Calculated properties

GaAlBAs3 (C2221) | MACE-MPA-0 (machine-learned potential) | elastic Debye temperature: 347.2 K
B₂NP (P3m1) | GGA-PBE | elastic constant C13: 55.32 GPa | elastic constant C33: 643.8 GPa | elastic constant C44: 166.7 GPa
2H-SiC (P6₃mc), -3% uniaxial strain along [1-100], other dimensions held | LDA | calculated smallest direct gap: 3.950 eV; vs experimental value: unstrained SiC (cubic, F-43m): smallest direct gap = 6.0 eV (300 K)
Ti₂V₂Si₃Ge (Pmm2), -1.5% uniaxial strain along [001] | PET-MAD-S 1.6 (machine-learned potential) | volume: 14 Å³/atom
MnFeCo₃Ni₃ (P4̄m2) | r²SCAN+rVV10 | density of states within about 0.2 eV of the Fermi level: 0.734 states/eV per atom | spin polarisation near the Fermi level: -60.57 % | largest spin moment on one atom: 3.437 μB
Cd₂AgAl (F4̄3m) | PET-MAD-S 1.6 (machine-learned potential) | volume: 19 Å³/atom
Mn₆SSe₄Te (P3m1), on the lattice of Zn6SSe4Te | r²SCAN | density of states within about 0.4 eV of the Fermi level: 0.218 states/eV per atom | spin polarisation near the Fermi level: -25.73 % | largest spin moment on one atom: 4.426 μB
SrPbZr₂O₆ (Pmm2) | SevenNet-l3i5 (machine-learned potential) | shear modulus (Hill average): 51.37 GPa | Young's modulus (Hill average): 134.6 GPa | Poisson's ratio (Hill average): 0.310 | longitudinal speed of sound in a polycrystal: 5.438 km/s | transverse speed of sound in a polycrystal: 2.853 km/s | elastic Debye temperature: 384.5 K
B2 AlPd, -0.8% uniaxial strain along [110] | GGA-PBEsol | density of states within about 0.2 eV of the Fermi level: 0.315 states/eV per atom | energy relative to the unstrained cell: 0.299 meV/atom | uniaxial stress, positive in tension: -0.985 GPa
NaAuTe (P6₃/mmc), +1% uniaxial strain along [0001], other dimensions held | vdW-DF | lowest optical phonon at the zone centre (negative if imaginary): -41.42 cm⁻¹
Nb₂AsP (Cm) | r²SCAN | volume: 17 Å³/atom
MoCrO5S (Pm) | PBE+D3(BJ) | lattice constant a: 4.292 Å | lattice constant b: 6.195 Å | lattice constant c: 5.556 Å | density: 3.147 g/cm³ | mean distance to the nearest neighbour: 1.723 Å | β of the conventional cell: 111.7 °
GeIn2STe3, sheet | GGA-PBE | density of states within about 0.2 eV of the Fermi level: 0.282 states/eV per atom
TiSnS₄ (Pc), -1.2% biaxial strain in the (001) plane | GGA-PBEsol | volume: 19 Å³/atom
Janus SnSSe, -1.6% biaxial strain in the (0001) plane | PBE+D3 | energy relative to the unstrained cell: 4.773 meV/atom | mean in-plane stress, positive in tension: -2.025 GPa
In₂GaAlP₄ (Cm) | GGA-PBE | formation energy: -0.4 eV/atom
L12 TiPt₃ (Pm3̄m), -1.2% biaxial strain in the (001) plane | MACE-MPA-0 (machine-learned potential) | volume: 15 Å³/atom; vs experimental value: unstrained TiPt3 (Pm-3m): volume = 14.80 Å³/atom (diffraction)
Ru₅Ni₃Ag₂ (Cmmm) | PET-OMat-S (machine-learned potential) | bulk modulus: 203 GPa
CsNaPb2F6 (R3) | GGA-PBEsol | volume: 19 Å³/atom
Ga₆P₄SbAs (Pm), -3.6% biaxial strain in the (001) plane, other dimensions held | GGA-PBEsol (remark: doubtful: the gap is so narrow that the bands may be inverted) | hole mass (harmonic mean over directions): 0.194 m_e
CdMgCl₄, sheet, +3.2% biaxial strain in its plane | GGA-PBE | calculated smallest direct gap: 4.032 eV
KLiTa2O6 (R3), at 6 GPa | GGA-PBE | lattice constant a: 5.463 Å | lattice constant c: 13.81 Å | density: 7.032 g/cm³ | mean distance to the nearest neighbour: 2.011 Å | shortest distance from O to its first shell of neighbours: 1.922 Å | change in volume: -7.116 %
LaScAl₂O₆ (R32) | LDA | formation energy: -3.6 eV/atom
In₅P₃AsSb (R3m) | LAK | calculated band gap: 0.0 eV